DFT results

PET-OMAD-S (machine-learned potential) run on hexagonal diplatinum silicide finished: heat of formation = -0.67 eV atom⁻¹ [expt.: Pt2Si (I4/mmm): formation enthalpy -190 kJ/mol (298.15 K, calorimetry)]
DFT (PBE) run on Ta₂CSe in P6̄m2 finished: heat of formation = -0.41 eV atom⁻¹
vdW-DF run on LaY3Se4 in Pm-3m finished: heat of formation = -1.82 eV atom⁻¹
DFT (PBEsol) run on Al₅InAs₄Sb₂ in C222 finished: heat of formation = -0.26 eV atom⁻¹
DFT (PBEsol) run on B₂NAs in C2/m finished: heat of formation = -0.13 eV atom⁻¹
WC run on fluorite-type PtSn2 in Fm-3m finished: heat of formation = -0.44 eV atom⁻¹
DFT (PBE) run on MnFeNi₂ in I4̄m2 finished: heat of formation = 0.01 eV atom⁻¹
rev-vdW-DF2 run on CuTiO₂ in R3̄m (remark: doubtful: it includes the strain energy of another functional's geometry) finished: heat of formation = -2.13 eV atom⁻¹